Simulation summary

Task: estimate the PET-OMat-S (machine-learned potential) result for orthorhombic B2ReTi [Amm2].
Answer: volume 10 Å³/atom

When BiO4V (I41/amd) is measured, the volume is 14.63 Å³/atom (diffraction).
Q: What does MACE-MPA-0 (machine-learned potential) give for dreyerite (BiO4V)?
A: The volume is 15 Å³/atom.

Task: estimate the optPBE-vdW result for InPbTe [C2/m].
Answer: volume 40 Å³/atom

In the lab, unstrained SeZn (P63mc) shows a volume of 22.39 Å³/atom (diffraction).
Task: estimate the rMS-RPBEl result for wurtzite SeZn (ε_[11-20] = +1%, uniaxial).
Answer: volume 24 Å³/atom

Q: What does r2SCAN give for tetragonal AsLi6Sb [P4/mmm] (superlattice with 1/1 periodicity)?
A: The volume is 16 Å³/atom.

Task: estimate the PBEsol result for Bi2N [I41/amd].
Answer: volume 21 Å³/atom

In experiments on CeScSi (I4/mmm), the volume is 24.26 Å³/atom (diffraction).
Q: What does PBEsol give for tetragonal CeScSi [I4/mmm]?
A: The volume is 23 Å³/atom.

Task: estimate the HSE06 result for tetragonal NiRuSc2 [P4/mmm].
Answer: volume 16 Å³/atom

Task: estimate the HSEsol result for tetragonal AgAuIn4 [P4/mmm].
Answer: volume 23 Å³/atom

Task: estimate the CHGNet 0.3.0 (machine-learned potential) result for Ba6InGaO10 [I-42m] (-1.5% biaxial strain in the (001) plane).
Answer: volume 18 Å³/atom

Q: What does LDA give for tetragonal AsGaIn2P2 [I-4m2] ((001)-plane biaxial strain: +3%)?
A: The volume is 25 Å³/atom.

Q: What does r2SCAN give for tetragonal AgInSe4Zn2 [I-42m]?
A: The volume is 25 Å³/atom.

Task: estimate the LDA result for trigonal F6NbZn [P312].
Answer: volume 12 Å³/atom

Q: What does HSE06+D3(BJ) give for monoclinic H2Se2Sr [C2/m]?
A: The volume is 23 Å³/atom.

Task: estimate the r2SCAN result for cubic Ge5N8Sn [F-43m] ((001)-plane biaxial strain: +1.6%).
Answer: volume 11 Å³/atom

Task: estimate the rev-vdW-DF2 result for tetragonal GeSi2Zr [I4/mmm].
Answer: volume 17 Å³/atom